| crystal | space group | system | method | remark | result | experimental value |
|---|---|---|---|---|---|---|
| Cu₂SnS₃ | Cmc2₁ | - | HSE06 | - | mh* (harmonic average over directions) 0.448 mₑ | Cu2SnS3 (phase not stated): hole mass 1.8 m_e |
| FePt | Amm2 | - | LDA | - | near-Fermi-level density of states (DOS, window half-width ≈ 0.2 eV) 0.887 states/eV per atom; degree of spin polarisation around EF -61.35 %; maximum spin magnetic moment on a single atom 2.941 μB | FePt (CuAuI type, P4/mmm): ordered moment 2.8 μB (for Fe, 300 K, ordered, moment parallel to c, neutron diffraction) |
| GeSn | Pmma | - | TPSS | - | volume per atom 29.7 Å3/atom | - |
| SrLaAuIn | F4̄3m | - | PBEsol | without LO-TO splitting | highest optical phonon frequency at Γ 126 cm⁻¹ | - |
| HfZrTiS₆ | P3m1 | - | LDA | - | theoretical bandgap 0.33 eV | - |
| B19 TiPt | - | - | EAM (force field) | - | volume per atom 16.2 Å3/atom | TiPt (Pm-3m): volume 16.26 Å³/atom (diffraction) |
| SrRu₂GeP | I4mm | - | HSE06 | - | near-Fermi-level density of states (DOS, window half-width ≈ 0.2 eV) 0.351 states/eV per atom; G_VRH 71.57 GPa; E_Hill 167.6 GPa; C11 245.6 GPa; C12 74.14 GPa; C13 38.42 GPa | - |
| 1T-HfS₂ | P3̄m1 | +1% (0001) biaxial strain | rev-vdW-DF2 | - | theoretical bandgap 1.03 eV | HfS2 (P-3m1): band gap 1.96 eV (n-type) |